{"formula": "β-indium monoselenide", "experiment": "band gap = 1.28 eV", "xc": "HSE06+D3(BJ)", "calculated widest gap near the Fermi level [eV]": 1.247, "calculated gap between filled and empty levels [eV]": 1.247}
{"formula": "stannite-type CZTSe", "experiment": "Cu2ZnSnSe4 (kesterite, I-4): band gap = 1.0 eV (approximate value)", "xc": "WC", "calculated widest gap near the Fermi level [eV]": 0.381, "calculated gap between filled and empty levels [eV]": 0.000}